Task: estimate the HISS result for trigonal SnPb2STe2(11-20) (P3m1) (film thickness 6.6 Å).
Answer: IP 4.94 eV

Task: estimate the HSE06 result for monoclinic La2Mg2N2SO (Pm).
Answer: calculated band gap 1.64 eV

Task: estimate the HSE06 result for TiVRhGa (F-43m).
Answer: calculated band gap 0.78 eV

Q: What does HSE06 give for W substituting for Cu in 3R beta-CuCNS (R3m) (1 in 8) (remark: doubtful)?
A: The calculated largest spacing between adjacent energy levels near the Fermi level is 0.860 eV.
In the lab, undoped CuCNS (beta, hexagonal (rhombohedral), R3m) shows a band gap of 3.6 eV (powder, UV-visible absorption).